First-principles data

HgI2 (Cmc21) (at 1 GPa) was studied in HSE06+BSE, where its binding energy of the lowest direct exciton equals 0.440 eV. When HgI2 (P42/nmc) at ambient pressure is measured, the exciton binding energy is 34 meV.

HfV2C3 (No. 164) was studied in HSE06, where its theoretical band gap equals 0.00 eV.

Within PBEsol, RbLaF4 (No. 123) is found to have a volume of 17.9 Å³/atom. Measurements on RbLaF4 (Pnma) find a volume of 16.84 Å³/atom (295 K, diffraction).

BeAl2Te3Se (No. 1) (+3% uniaxial strain along [100]) was studied in PET-MAD-S 1.6 (machine-learned potential), where its energy relative to the unstrained cell equals 3.438 meV/atom and its uniaxial stress, positive in tension equals 1.369 GPa.

Within MACE-MPA-0 (machine-learned potential), LaZnPO (No. 166) (-4.5% uniaxial strain along [11-20]) is found to have a volume of 18.3 Å³/atom.

Within HSE06, Au2O3 (No. 43) is found to have a volume of 13.3 Å³/atom. As measured, it has a volume of 12.95 Å³/atom (diffraction).

Within r²SCAN+D3(BJ), In2S3 (No. 12) (+2% biaxial strain in the (001) plane) is found to have a mean electronic relative permittivity of 7.029 and a long-wavelength refractive index (mean over directions) of 2.651. In the lab, In2S3 (β, I41/amd) shows an electronic permittivity of 6.5 (300 K, n-type). In the lab, In2S3 (γ, P-3m1) shows a refractive index of 3.06 (300 K, As-doped).

Ag2CaGeCl6 (R3) was studied in MACE-MPA-0 (machine-learned potential), where its elastic constant C44 equals 7.68 GPa, its Poisson's ratio (Hill average) equals 0.397, its longitudinal speed of sound in a polycrystal equals 3.644 km/s, its transverse speed of sound in a polycrystal equals 1.509 km/s and its elastic Debye temperature equals 171.4 K.